Simulation summary

Crystal & Symmetry & System & measured & Theory & Electron work function [eV] \\
\hline
(0001) Sc2Zr7N10 surface & P6_3/mmc, no. 194 & - & - & DFT (r2SCAN) & 6.47 \\
(100) Ti16N17 surface & P-1, no. 2 & - & - & r2SCAN+rVV10 & 3.30 \\
(0001) YAl2Si2 surface & P-3m1, no. 164 & - & - & DFT (r2SCAN) & 4.20 \\
(112) TaNiPt2 surface & I4/mmm, no. 139 & spin-unpolarized & - & DFT (r2SCAN) & 5.07 \\
(100) bcc Cr surface & - & - & work function 4.46 eV (single crystal, (100) face) & DFT (r2SCAN) & 3.73 \\
SrNi2P4 & I4/mmm & (312) surface, no spin & - & DFT (r2SCAN) & 3.71 \\
(010) Cs2NiPt3Ge4 surface & C222, no. 21 & spin-unpolarized & - & DFT (r2SCAN) & 0.76 \\
(102) ThCr2Si2-type SmNi2As2 surface & - & spin-unpolarized & - & DFT (r2SCAN) & 4.29 \\
Os3Ir & P63/mmc & (30-31) surface & - & DFT (r2SCAN) & 5.28 \\
(101) Sc2B3C surface & Cmcm, no. 63 & - & - & DFT (r2SCAN) & 3.72 \\
Cu3Ge & Pm-3m & (111) surface & Cu3Ge (Pmmn): work function 4.47 eV (epitaxial film on sapphire, average value, Kelvin probe force microscopy) & DFT (r2SCAN) & 4.80 \\
(112) LiPt2Al surface & P4/mmm, no. 123 & - & - & DFT (r2SCAN) & 4.19 \\
(131) FeNi2Pd3 surface & Cmmm, no. 65 & - & - & DFT (r2SCAN) & 4.78 \\
(021) Hf3GeSi5 surface & Cmcm, no. 63 & - & - & DFT (r2SCAN) & 4.81 \\
(101) Ag2Te2Se surface & R-3m, no. 166 & - & - & r2SCAN+rVV10 & 4.84 \\
(112) V3Ni10Al surface & C2/m, no. 12 & - & - & DFT (r2SCAN) & 4.89 \\
(0001) Zr5Bi3 surface & P6_3/mcm, no. 193 & - & - & r2SCAN+rVV10 & 3.39 \\
(170) PrPtGa2 surface & Cmcm, no. 63 & - & - & DFT (r2SCAN) & 3.17 \\
LaNiGa & P4/nmm & (001) surface, no spin & - & DFT (r2SCAN) & 2.17 \\
(110) LiPd2Si surface & Fm-3m, no. 225 & - & - & DFT (r2SCAN) & 4.13 \\
(001) RhTi2Te4 surface & C2/m, no. 12 & - & - & DFT (r2SCAN) & 4.82 \\
(001) Ta5S2 surface & I4/mmm, no. 139 & - & - & optB88-vdW & 4.23 \\
Gd3ZnO & Pm-3m & (110) surface & - & r2SCAN+rVV10 & 2.87 \\
(001) YTiSi surface & P4/nmm, no. 129 & - & - & DFT (PBEsol) & 2.95 \\
(312) ScTiTaOs4Al surface & P4/mmm, no. 123 & - & - & DFT (PBEsol) & 4.15 \\
LiRhAl2 & Cmcm & (110) surface & - & DFT (r2SCAN) & 3.35 \\
(131) CaCoSi2 surface & Cmcm, no. 63 & spin-unpolarized & - & DFT (r2SCAN) & 3.88 \\
(201) KPtGa6 surface & P4/mmm, no. 123 & - & - & r2SCAN+rVV10 & 3.57 \\
NbIrPt6B & P4/mcc & (100) surface & - & r2SCAN+rVV10 & 5.12 \\
Ti6C5N2 & P-3m1 & (0001) surface & - & r2SCAN+rVV10 & 7.82 \\
(0001) Th3Be2GaSi4 surface & P-3m1, no. 164 & - & - & DFT (r2SCAN) & 4.60 \\
(0001) Y2C surface & R-3m, no. 166 & - & Y2C (R-3m): work function 2.9 eV (polycrystal, photoelectron spectroscopy) & DFT (PBEsol) & 3.81 \\